DFT results

As measured, AgAlO2 (P63/mmc) has a volume of 11.09 Å³/atom (diffraction). We ran GGA-PBE on AgAlO₂ (R3m, No. 160) and found that its volume per atom is 11 Å³ per atom.

We ran r²SCAN on ZrAg3B2 (P6/mmm) and found that its N(E) within ~0.2 eV of EF is 0.343 states/eV per atom.

Experimentally, Pt (Fm-3m) has a C44 of 76.5 GPa (fcc), a Poisson's ratio of 0.38 (fcc, commercial purity), a longitudinal speed of sound of 4075 m/s (fcc), a transverse speed of sound of 1690 m/s (fcc) and a Debye temperature of 240 K (compiled low-temperature limit). When face-centered cubic Pt is calculated with revPBE, the single-crystal elastic constant C44 is 55.52 GPa, the VRH Poisson's ratio is 0.403, the aggregate compressional wave velocity VP is 3.842 km s⁻¹, the S-wave velocity of the polycrystalline material is 1.547 km s⁻¹ and the Debye temperature (elastic) is 207.9 K.

We ran GGA-PBEsol on CrB-type CaSi (4 GPa) and found that its calculated bandgap is 0.0 eV.